## FeGa₃ (space group P4₂/mnm, tetragonal)
DFT-HSE06 results
Debye temperature θ_D: 446 K
experiment: Debye temperature = 382 K (single crystal, calorimetric, T^3 term of heat capacity below 3 K)

## rhombohedral Sm
HSE06+D3 results
remark: perhaps far from converged in the k-mesh
Debye temperature θ_D: 188 K
experiment: Debye temperature = 169 K (low-temperature limit)

## zinc-blende InP
r2SCAN0 results
Debye temperature θ_D: 318 K
experiment: Debye temperature = 425 K

## alpha-Y
r2SCAN0 results
Debye temperature θ_D: 287 K
experiment: Debye temperature = 256 K (low temperature)

## LaOs4Sb12 (space group Im-3)
HSEsol results
Debye temperature θ_D: 304 K
experiment: Debye temperature = 270 K (single crystal, calorimetric, relaxation calorimetry)

## NaCl-type LiH
DFT-HSE06 results
Debye temperature θ_D: 1198 K
experiment: Debye temperature = 953 K (0 to 300 K, calorimetric, 7Li isotope, average over 0-300 K)

## PdPb₂ (space group I4/mcm, tetragonal)
r2SCANh results
Debye temperature θ_D: 146 K
experiment: Debye temperature = 152 K (calorimetric, low-temperature specific heat)

## LiYF₄ (space group I4₁/a, tetragonal)
r2SCANh results
Debye temperature θ_D: 429 K

## SmPd₂Al₃ (space group P6/mmm, hexagonal)
PBE0 results
Debye temperature θ_D: 400 K

## delta-TiN
HSE06+D3 results
Debye temperature θ_D: 1005 K
experiment: Debye temperature = 650 K

## L12 Ni₃Al
r2SCANh results
Debye temperature θ_D: 545 K
experiment: Debye temperature = 467 K (Cu3Au type, calorimetric, from fit at 10 to 15 K)

## YNiSi3 (space group Cmmm)
r2SCAN0 results
Debye temperature θ_D: 604 K
experiment: Debye temperature = 466 K (orthorhombic Cmmm, single crystal, calorimetric, thermal relaxation calorimetry)